Simulation summary

PW91 run on moissanite-6H (SiC), P-for-C substitution (site 1 of 3), 1 out of 24 (remark: doubtful) finished: net spin moment of the cell = 0.372 μB, largest spin moment on one atom = 0.009 μB
DFT-r2SCAN run on C1 Hf1 N2 Ti2 in P-3m1, Zr-for-Ti substitution, 1 out of 8 finished: substitution energy = 0.2 eV
Stillinger-Weber (force field) run on ordered Cd0.5Hg0.5Te in Pmc2_1 finished: volume = 34 Å³ per atom
DFT-PBEsol run on ordered Sn0.5Ge0.5Te in Pm, neutral native Te interstitial, pure-element reservoirs, 24-atom supercell finished: formation energy = 2.4 eV
MS2 run on ZnCdNi4O8 in I-4m2 finished: density of states within about 0.4 eV of the Fermi level = 0.335 states/eV per atom, spin polarisation near the Fermi level = 99.96 %, largest spin moment on one atom = 0.954 μB
DFT-PBEsol run on VPtNi in Imm2, (100) surface, 5.3 Å film finished: mean distance to the nearest neighbour = 2.443 Å, distance between the film's outermost nuclei = 3.772 Å, shortest distance between two atoms = 2.416 Å
DFT-PBEsol run on Au1 La1 O2 in R-3m finished: calculated smallest direct gap = 2.644 eV
BLYP run on Hf1 N3 Ti2 in P-3m1, (10-10) face, 7.9 Å thick film (remark: doubtful: it includes the strain energy of another functional's geometry) finished: surface energy = 2.3 J/m²
DFT-PBEsol run on Pd1 Pt1 W1 in Imm2 finished: calculated band gap = 0.0 eV
DFT-PBE run on Mo2 S2 Se4 W1, neutral Mo-site vacancy (next to 4 S and 2 Se) in a sheet, supercell of 27 atoms finished: work function = 5.1 eV
DFT-r2SCAN run on TaW3Mo in Fmm2 finished: calculated band gap = 0.0 eV
DFT-PBE run on Al3 As3 In3 P2 Sb1 in P31m, (10-10) face, 18.6 Å thick film finished: electron affinity = 3.7 eV
DFT-PBEsol run on Cs1 Ga1 O6 Re2 in P4/mmm, Nb-for-Re substitution, 1 out of 6 (remark: doubtful) finished: substitution energy = -4.0 eV
PET-OMat-S (machine-learned potential) run on Ba1 S2 in Cmcm, (001) face, 15.0 Å thick film finished: surface energy = 0.3 J/m²
MACE-MPA-0 (machine-learned potential) run on La1 O8 Ta2 Y1 in P2 finished: transverse speed of sound in a polycrystal = 2.789 km/s, elastic Debye temperature = 390.3 K
PW91 run on AgCu2Sn in Pmmn, (100) surface, 8.8 Å film (remark: doubtful: it includes the strain energy of another functional's geometry) finished: surface energy = 0.8 J/m²
DFT-PBE run on ordered Zr0.25Ti0.75O2 in C222, As-for-O substitution (site 2 of 3), 1 out of 24 finished: largest spin moment on one atom = 0.327 μB
DFT-PBE run on Ga1 Mo6 Sb1 in Pm-3, neutral Sb-site vacancy, supercell of 32 atoms finished: density of states within about 0.4 eV of the Fermi level = 0.540 states/eV per atom
MACE-MPA-0 (machine-learned potential) run on 1T-TiSe2 in P-3m1, Sc-for-Ti substitution, (0001)-oriented, in-plane biaxial strain of -3.6%, 1 of 9 sites doped (remark: doubtful: it includes the strain energy of another functional's geometry) finished: substitution energy = -0.1 eV
DFT-PBE run on Be1 Ga1 Ta3 in Cmmm finished: density of states within about 0.4 eV of the Fermi level = 0.515 states/eV per atom
DFT-PBE run on Ag, (001)-cut slab, thickness of about 12 Å, with substitution of the outermost Ag by Au finished: calculated band gap = 0.0 eV
WC run on zinc-blende AlN, (110) face, 7.7 Å thick film finished: ionization energy = 5.5 eV; vs measured: AlN (P63mc): ionisation energy = 9.5 eV (air-exposed epitaxial film, unchanged after sputter and anneal, synchrotron ARUPS)
PBE+D3(BJ) run on Re1 S4 Ta1 in Pm, atomically thin sheet, thickness 1 layer finished: formation energy = -0.9 eV per atom
DFT-PBE run on HfSiO4 in I41/amd finished: volume = 11 Å³ per atom; vs measured: volume = 10.73 Å³/atom (diffraction)